Computed values

| formula | space group | system | method | remark | calculated band gap [eV] | experiment |
|---|---|---|---|---|---|---|
| Hf-Ag-Zn compound HfAgZn | #187 | - | HSE06 hybrid DFT | - | 0.00 | - |
| MnCoGe | P-62m | (10-10) surface, 5.3 Å film | HSE06 hybrid DFT | - | 0.00 | - |
| CsNaHgF6 | P312 | (11-20) surface, 8.9 Å film | HSE06 hybrid DFT | doubtful: the cells may differ in a second way, such as a distortion that only some of them made, so their differences needn't come from the stated change | 0.43 | - |
| AgBSe2 | #122 | - | HSE06 hybrid DFT | - | 2.64 | - |
| Ta-W-Mo compound TaW5Mo | #42 | - | HISS | - | 0.00 | - |
| AgSnInSe3 | Cmcm | - | r²SCAN+rVV10 | - | 0.78 | - |
| monoclinic Cu2SiS3 | #9 | (010) surface, 11.0 Å thick film | HSEsol | - | 1.54 | bulk Cu2SiS3 (Cc): band gap 2.56 eV (powder) |
| BeCN2 | #119 | (100) surface, 5.9 Å thick film | MGGAC | - | 5.15 | - |
| MgSn5Te6 | C2/m | (010) surface, 6.6 Å film | rVV10 | - | 0.00 | - |
| NiC4N2H8O4 | #12 | nanosheet, thickness 1 layer | HSE06 hybrid DFT | - | 4.23 | - |
| RhPdAs (rhodium palladium arsenide) | - | (100)-oriented slab, film thickness ~8 Å, plane indexed on the ordered lattice, Ir replacing the outermost Rh atoms | HSE06 hybrid DFT | - | 0.00 | - |
| NbTi2SiC4 | P3m1 | (11-20) surface, 6.5 Å film | HSE06 hybrid DFT | - | 0.00 | - |